Calculated properties

HSE06 run on CuAl4 (space group R-3m) finished: bulk modulus = 92 GPa
r2SCAN+SOC run on Lu4Ba3O9 (space group R3, No. 146), (10-10) in-plane biaxial strain of +1.2% finished: calculated smallest direct gap = 3.741 eV; vs observed: unstrained Lu4Ba3O9 (R3): band gap 5.64 eV (powder, diffuse reflectance)
DD-r2SCANH run on zinc blende strontium monoxide finished: calculated band gap = 5.3 eV; vs observed: SrO (Fm-3m): band gap 5.7 eV
rVV10 run on Hf2Se3S (space group P-3m1, No. 164) finished: hole mass (harmonic mean over directions) = 0.485 m_e, shear modulus (Hill average) = 23.53 GPa, Young's modulus (Hill average) = 58.06 GPa, elastic constant C11 = 118.6 GPa, elastic constant C12 = 24.45 GPa, elastic constant C13 = 10.85 GPa
GGA-PBEsol run on AlGaIn3N5 (space group R3m, No. 160) finished: shear modulus (Hill average) = 64.48 GPa, Young's modulus (Hill average) = 169.6 GPa, elastic constant C11 = 251.0 GPa, elastic constant C12 = 101.8 GPa, elastic constant C13 = 89.37 GPa, elastic constant C33 = 314.8 GPa
MACE-MPA-0 (machine-learned potential) run on RhPtNiAl3 (space group P3m1), -4.5% biaxial strain in the (0001) plane, other dimensions held finished: energy relative to the unstrained cell = 86.88 meV/atom, mean in-plane stress, positive in tension = -26.03 GPa
r²SCAN run on Hg2Li2RbCsTe4 (space group Cmm2, No. 35) finished: formation energy = -0.9 eV/atom
r²SCAN run on Ta5Ru (space group C2/m), +3% uniaxial strain along [010], other dimensions held (remark: without LO-TO splitting) finished: highest zone-center phonon frequency = 197 cm-1
HSE06 run on WMoIrCo (space group Pmmm), +1.2% biaxial strain in the (001) plane finished: calculated band gap = 0.0 eV
HSE06 run on Ni2PtSi3 (space group P4/mmm, No. 123) finished: density of states within about 0.2 eV of the Fermi level = 0.204 states/eV per atom
LDA run on Al6Sn5 (space group R-3c) (remark: doubtful: the gap is so narrow that the bands may be inverted) finished: hole mass (harmonic mean over directions) = 0.092 m_e
GGA-PBEsol run on LiCaCoH6 (space group F-43m) (remark: without LO-TO splitting) finished: highest zone-center phonon frequency = 1885 cm-1
LDA run on Al3GaZn2Ta6 (space group C2, No. 5) finished: density of states within about 0.4 eV of the Fermi level = 0.433 states/eV per atom
r²SCAN run on Hf2O (space group P-3m1, No. 164) finished: resistivity from phonons at 300 K (in the basal plane) = 30.75 μΩ cm, resistivity from phonons at 300 K (along c) = 14.54 μΩ cm, electron-phonon coupling constant λ = 0.352, electrons' mean free path at 300 K = 8.461 nm
EV93 run on SrBaNF (space group R3m, No. 160) (remark: doubtful) finished: hole mass (harmonic mean over directions) = 4.530 m_e
GGA-PBEsol run on Bi2O2S (space group Fmmm) (remark: doubtful: it relaxed to a cell whose proportions differ from the given one's by over 8%) finished: volume = 17 Å³/atom
evGW0@r2SCAN run on tetragonal platinous sulfide, +1% strain applied along the [100] axis finished: calculated band gap = 1.4 eV; vs observed: unstrained PtS (P42/mmc): optical gap 0.8 eV (298 K)
GGA-PBEsol run on Sn3ZrO8 (space group Pmmm, No. 47) finished: bulk modulus = 195 GPa
vdW-DF3-opt1 run on Sn2HfO6 (space group P-31m, No. 162) (remark: without LO-TO splitting) finished: highest zone-center phonon frequency = 707 cm-1
PET-OMAD-S (machine-learned potential) run on CaSrS6 (space group P-4, No. 81) finished: formation energy = -1.1 eV/atom
GGA-PBEsol run on YCuAl2 (space group Cmcm) (remark: without LO-TO splitting) finished: highest zone-center phonon frequency = 359 cm-1
HSE06 run on Cu2BaGeS3Se (space group P1, No. 1), (100) in-plane biaxial strain of +1% finished: calculated band gap = 2.0 eV
PBEsol+DMFT run on Fe2YSi2 (space group Fmmm, No. 69) finished: largest lasting moment of a d shell in the paramagnet = 0.353 μB, largest instantaneous moment of a d shell = 1.705 μB, mass enhancement of the quasiparticles = 1.409
r²SCAN run on CuZr2H2 (space group I4/mmm, No. 139) finished: density of states within about 0.2 eV of the Fermi level = 0.639 states/eV per atom, Drude plasma energy (mean over directions) = 3.688 eV, Drude plasma energy (in the basal plane) = 3.735 eV, Drude plasma energy (along c) = 3.591 eV, resistivity times mean free path, ρλ (mean over directions) = 13.36 10⁻¹⁶ Ω m², resistivity times mean free path, ρλ (in the basal plane) = 13.20 10⁻¹⁶ Ω m²
DD-r2SCANH run on HgZn3S4 (space group P-43m) finished: calculated band gap = 2.6 eV
MACE-MPA-0 (machine-learned potential) run on ScTa2Ga4 (space group I4/mmm) finished: lowest optical phonon at the zone centre (negative if imaginary) = 49.47 cm⁻¹
r²SCAN run on Mg2CdS2O (space group Cm, No. 8) (remark: doubtful) finished: static dielectric constant = 8
r²SCAN run on Ba2LaTaO6 (space group P21/c) finished: calculated band gap = 4.1 eV
GGA-PBEsol run on RhBiS (space group P213) finished: formation energy = -0.5 eV/atom
SevenNet-0 (machine-learned potential) run on η-Ti3N2 finished: formation energy = -1.3 eV/atom
optB88-vdW run on tetragonal lanthanum orthovanadate (space group I41/amd, No. 141) finished: formation energy = -3.3 eV/atom
HSE06 run on Ga4Al4P3As4Sb (space group Pm, No. 6) finished: mean distance from Ga to its 4 nearest neighbours = 2.455 Å, mean distance from Al to its 4 nearest neighbours = 2.451 Å